DFT results

At the r2SCAN+U+rVV10 level, Br₈Cu₂Pd (C2/m) shows an E_f of -0.28 eV atom⁻¹.
According to r2SCAN meta-GGA, AgAu₁₄Sn (P4/mmm) has an E_f of -0.01 eV atom⁻¹.
At the r2SCAN meta-GGA level, SnGeF6 (C2/m) shows an E_f of -2.54 eV atom⁻¹.
According to r2SCAN meta-GGA, BaYMg4 (F-43m) has an E_f of -0.05 eV atom⁻¹.
According to r2SCAN+rVV10, Cl₄FrH₂Rb (I422) has an E_f of -1.48 eV atom⁻¹.
At the r2SCAN+U level, Mg30SnVO32 (P4/mmm) shows an E_f of -2.90 eV atom⁻¹.
According to r2SCAN+rVV10, MgTe₂Y (Amm2) has an E_f of -1.26 eV atom⁻¹.
According to r2SCAN meta-GGA, Hf2Fe3Co (R-3m) has an E_f of -0.26 eV atom⁻¹.
At the r2SCAN meta-GGA level, AsPt₄Si₂Sr₂ (I-4m2) shows an E_f of -0.97 eV atom⁻¹.
At the r2SCAN meta-GGA level, IrPtScZn (F-43m) shows an E_f of -0.84 eV atom⁻¹.
At the r2SCAN+U level, NaIn2MoF8 (C2/m) shows an E_f of -2.68 eV atom⁻¹.
According to r2SCAN meta-GGA, F₃MgNa (Pm-3m) has an E_f of -3.46 eV atom⁻¹. In experiments on F3MgNa (Pnma), the formation enthalpy is -1716 kJ/mol (298 K).